Simulation summary

DFT-PBEsol predicts that pyrite-type zinc dioxide (-1.5% biaxial strain in the (001) plane) has a total (electronic + ionic) dielectric constant of 10.
r²SCAN+D4 predicts that Al4GaN5 (Immm) (-3.6% biaxial strain in the (001) plane, other dimensions held) has a total (electronic + ionic) dielectric constant of 16.
DFT-PBEsol gives the magnesium zinc selenide MgZnSe2 (Pmn21) a total (electronic + ionic) dielectric constant of 9.
DFT-PBEsol gives GaAgGeSe4 (I-4) (-1.2% uniaxial strain along [100]) (remark: doubtful) a total (electronic + ionic) dielectric constant of 13.
r²SCAN+D3(BJ) predicts that the rubidium sodium rhodium iodide Rb2NaRhI6 (P-3m1) has a total (electronic + ionic) dielectric constant of 8.
r²SCAN+D3(BJ) predicts that normal spinel magnesium aluminum oxide (+2.4% uniaxial strain along [111], other dimensions held) has a total (electronic + ionic) dielectric constant of 8. When unstrained MgAl2O4 (Fd-3m) is measured, the static permittivity is 8.75 (microwave dielectric measurement).
r²SCAN+D3(BJ) predicts that BaZnO2 (barium zinc oxide) (P3121) has a total (electronic + ionic) dielectric constant of 13.
DFT-r2SCAN gives Hg2Li2RbCsS4 (Cmm2) a total (electronic + ionic) dielectric constant of 10.